{"compound": "orthorhombic NiAuSn8", "space_group": "C222, #21", "system": "-1.5% uniaxial strain parallel to [010]", "method": "PBE", "DOS near EF (about ±0.2 eV) [states/eV per atom]": 0.368}
{"compound": "InAlO3", "space_group": "R3c", "method": "r2SCAN", "CBM effective mass [m0]": 0.30}
{"compound": "monoclinic Pt4Ni4Ge3V5", "space_group": "Pm, #6", "method": "MACE-MPA-0 (machine-learned potential)", "volume per atom [Å^3/atom]": 14}
{"compound": "ZrSSe", "space_group": "P3m1", "method": "GW (G0W0@PBE)", "theoretical band gap [eV]": 1.0, "experiment": "ZrSSe (alloy, P-3m1): band gap = 1.32 eV (optical absorption)"}
{"compound": "tetragonal Ba2ZrSnO6", "space_group": "P4/mmm, #123", "method": "WC", "remark": "doubtful", "hole conductivity effective mass (directional harmonic mean) [m0]": 1.148}
{"compound": "ZrTi3O8", "space_group": "Cm", "method": "GFN1-xTB (tight binding)", "remark": "doubtful", "CBM effective mass [m0]": 3.04}
{"compound": "KBiHf2O6", "space_group": "C2/m", "method": "PBE", "volume per atom [Å^3/atom]": 19}
{"compound": "TlI", "system": "sheet, +6% biaxial strain in its plane", "method": "LDA", "ionisation energy [eV]": 5.7}
{"compound": "Bi2S3", "system": "sheet, +1% biaxial strain in its plane", "method": "PBE0@PBE", "ionisation energy [eV]": 7.2}
{"compound": "BaFeF4", "space_group": "Cmc21", "system": "spins ferromagnetic", "method": "PBE", "theoretical band gap [eV]": 0.2}
{"compound": "tetragonal CsNaPb2I6", "space_group": "P4/mmm, #123", "method": "PET-OMat-S+D3(BJ) (machine-learned potential)", "heat of formation [eV per atom]": -1.1}
{"compound": "cubic CoTi2", "space_group": "Fm-3m, #225", "method": "r2SCAN", "DOS near EF (about ±0.2 eV) [states/eV per atom]": 0.913}
{"compound": "hexagonal BaSrHf2S6", "space_group": "P-6m2, #187", "method": "PBE", "heat of formation [eV per atom]": -1.7}
{"compound": "Ga4TeSe2S", "space_group": "P3m1", "method": "PBE0@PBE", "theoretical band gap [eV]": 2.0}
{"compound": "tetragonal YInF6", "space_group": "P4/mmm, #123", "system": "under biaxial strain of +1.5% in the (110) plane", "method": "r2SCAN+SOC", "E_strained − E_unstrained [meV/atom]": 3.410, "average of the two in-plane principal stresses (tension taken as positive) [GPa]": 1.877}
{"compound": "rhombohedral ScInN2", "space_group": "R-3m, #166", "system": "-0.75% uniaxial strain parallel to [0001]", "method": "PBE", "ε(0)": 48}